Q: What does r2SCAN give for Ti7Mn8Sn5 (I-4m2, tetragonal)?
A: The bulk modulus is 94 GPa.

Q: What does r2SCAN give for CaW4O12 (Im-3m, cubic)?
A: The calculated band gap is 0.00 eV.

Task: estimate the r2SCAN+rVV10 result for Mg4AgSb3 (R3m, rhombohedral).
Answer: formation energy -0.37 eV/atom

Q: What does HSE06 give for B1 MgO?
A: The calculated least direct gap is 6.54 eV.
In experiments on it, the band gap is 7.8 eV.

Q: What does r2SCAN+U give for CuO (P3121, trigonal)?
A: The formation energy is -0.73 eV/atom.
In experiments on CuO (C2/c), the formation enthalpy is -156 kJ/mol, or -0.808 eV/atom (298 K, NIST-JANAF thermochemical tables).

Task: estimate the r2SCAN+rVV10 result for NiZrSe5 (P-1).
Answer: volume 22.9 Å³/atom

Task: estimate the r2SCAN+U result for GaTi3O6 (P1, triclinic).
Answer: calculated band gap 1.08 eV

Task: estimate the r2SCAN result for NbCo2Pt (I4/mmm, tetragonal).
Answer: volume 13.9 Å³/atom

Q: What does r2SCAN+U give for KCuNiF6 (F-43m)?
A: The largest atomic moment is 1.61 μB, the magnetisation is 0.00 T and the lead of parallel spins over the best other order is -303 meV per magnetic atom.

Task: estimate the PBEsol+DMFT at 600 K result for BaCoN (Cmcm, orthorhombic) (double counting: following, bands: pbesol, kelvin: 600).
Answer: magnetic ions' share of the states at the poorer edge of the gap by DMFT, taken as 0 if there is no gap or a wide band sets it 0.00 %

Task: estimate the r2SCAN result for Ni5Mn4Al6Ge3O24 (C2/m, monoclinic).
Answer: magnetic moment 0.00 μB/atom

Task: estimate the r2SCAN+U result for Cu3WO6 (Pa-3, cubic).
Answer: shear modulus 58 GPa and Young's modulus 153 GPa